PBEsol gives Mn3SnP (R-3m) a magnetic moment per atom of 0.00 Bohr magnetons per atom. PBE gives InCrF4 (P-43m) an electronic density of states near the Fermi level (within about 0.2 eV) of 1.009 states/eV per atom, an electron spin polarization in an energy window around EF of 100 % and a largest local spin magnetic moment μ_spin of 2.826 Bohr magnetons. r2SCAN predicts that CuCrS2 (R3m) ((0001) biaxial strain, ε∥ = +3%, ε⊥ = 0) (remark: without LO-TO splitting) has a highest Γ-point phonon frequency of 380 1/cm. PBEsol predicts that PdCoOSe (R3m) (uniaxial strain ∥ [0001]: +1.5%, transverse dimensions constant) has a mean nearest-neighbour (NN) spacing of 2.067 Å, a shortest center-to-vertex distance in the Co coordination polyhedron of 2.024 Å and a d_max from Co to its first coordination shell of 2.252 Å. EAM (force field) predicts that ordered W0.25Mo0.75 (P4/mmm) (under biaxial strain of -0.75% in the (001) plane) has an E(ε) − E(0) of 2.926 meV atom⁻¹ and a mean in-plane stress (negative in compression) of -3.978 GPa. rSCAN gives YSc2InN4 (Pmm2) (under biaxial strain of +2% in the (001) plane) a theoretical bandgap energy of 1.12 eV. PBE gives ScGaO3 (R3c) (under biaxial strain of +1% in the (0001) plane) a unit-cell parameter a of 5.282 Å, a c of 13.85 Å, a D_calc of 4.843 g cm⁻³, a mean nearest-neighbour (NN) spacing of 1.989 Å, a shortest center-to-vertex distance in the Sc coordination polyhedron of 2.096 Å and a d_max from Sc to its first coordination shell of 2.189 Å. PBE predicts that ordered LiTa0.5Nb0.5O3 (R-3) (under biaxial strain of -3% in the (11-20) plane) has a volume of 10.4 A^3/atom. PET-MAD-S 1.6 (machine-learned potential) predicts that Li2HfO3 (C2/c) has a volume of 9.9 A^3/atom. LDA predicts that Li2Ga2Se3Te (P3m1) (remark: doubtful: it includes the strain energy of another functional's geometry) has a formation energy from the elements of -0.55 eV/atom. PBEsol predicts that In2GeSiO7 (Cm) (under biaxial strain of -2.25% in the (001) plane) has a me* of 0.30 m0. LDA predicts that NiCo2SiGe (P-6m2) (under biaxial strain of +1.5% in the (0001) plane) has an electronic density of states near the Fermi level (within about 0.2 eV) of 0.990 states/eV per atom. PBEsol gives ordered GaP0.2As0.6Sb0.2 (Cm) a volume of 23.2 A^3/atom. PET-OMat-S (machine-learned potential) predicts that Y2ZnO4 (R3m) ((11-20) biaxial strain, ε∥ = -4.5%, ε⊥ = 0) has an E(ε) − E(0) of 48.65 meV atom⁻¹ and a mean in-plane stress (negative in compression) of -13.04 GPa. RPBE gives CdMnTe2 (Cm) a magnetic moment per atom of 0.00 Bohr magnetons per atom. PBEsol gives a nanosheet of Ge2PBr (strained +2.4% along both in-plane axes) an E_vac − E_VBM of 5.50 eV. PBE+D3(BJ) predicts that InVP2Cl2 (Cm) has an electronic density of states near the Fermi level (within about 0.2 eV) of 0.516 states/eV per atom. r2SCAN gives MgNbC2 (P4/mmm) a wavenumber of the lowest-lying optical phonon at the Brillouin zone centre (negative if imaginary) of -129.3 1/cm. PET-OMAD-S (machine-learned potential) gives In2Al4N5P (P3m1) (remark: doubtful: it includes the strain energy of another functional's geometry) a formation energy from the elements of -0.75 eV/atom. Experiment gives InP (F-43m) a volume of 25.27 Å³/atom (diffraction). SCAN gives wurtzite InP (P63mc) a volume of 25.5 A^3/atom. rigid-ion Morse (force field) gives ordered Sn0.5Si0.5O2 (Pmma) a wavenumber of the lowest-lying optical phonon at the Brillouin zone centre (negative if imaginary) of -85.70 1/cm. Experimentally, unstrained Rb0.5Li0.5F (C2/c) has a volume of 15.92 Å³/atom (diffraction). PBEsol gives ordered Rb0.5Li0.5F (C2/c) (under uniaxial strain of +1% in the [100] direction) a volume of 15.6 A^3/atom. r2SCAN gives Ta2NbN3 (P3) (under uniaxial strain of -0.8% in the [11-20] direction) an E(ε) − E(0) of 1.138 meV atom⁻¹ and a uniaxial stress (tension positive) of -3.571 GPa. In the lab, ErNiSb (F-43m) shows a volume of 20.55 Å³/atom (diffraction). MACE-MPA-0 (machine-learned potential) predicts that half-Heusler ErNiSb (F-43m) has a volume of 21.1 A^3/atom. PET-OMat-S (machine-learned potential) predicts that Co2AlNi (Pmmm) has a formation energy from the elements of -0.17 eV/atom. revPBE gives Cd2Pb3Se2Te3 (Cm) (remark: doubtful: it relaxed to a cell whose proportions differ from the given one's by over 8%) a volume of 40.4 A^3/atom. PBE gives ordered Hg0.25Zn0.75S0.5Se0.5 (P3m1) a compression modulus of 56 GPa. Measurements on MoSi2 (I4/mmm) find a highest zone-centre phonon of 440 cm⁻¹ (Raman scattering). PBEsol gives β-MoSi2 (P6_222) (remark: without LO-TO splitting) a highest Γ-point phonon frequency of 424 1/cm. PBE predicts that NbAu (P4/mmm) has a wavenumber of the lowest-lying optical phonon at the Brillouin zone centre (negative if imaginary) of 130.2 1/cm. PBE gives TaNbTiN3 (P-6m2) (under uniaxial strain of +1% in the [11-20] direction) a volume of 10.4 A^3/atom. revPBE gives FeSnF4 (Cmmm) (constrained to the FeCoF4 lattice) a magnetic moment per atom of 0.67 Bohr magnetons per atom. SevenNet-l3i5 (machine-learned potential) gives ordered Mg0.125Zn0.875S (Pm) a shear modulus (VRH average) of 27.28 GPa and an isotropic Young's modulus in the Voigt–Reuss–Hill (VRH) scheme of 71.94 GPa.